Simulation summary

With DFT (PBEsol), we obtain for TiFe₂Al [P4/mmm] a volume of 12 Å³/atom.

With r2SCAN meta-GGA, we obtain for CaAs [P6₃/mmc] (started as NiAs type) a volume of 26 Å³/atom. Experimentally, CaAs (P-62m) has a volume of 26.39 Å³/atom (diffraction).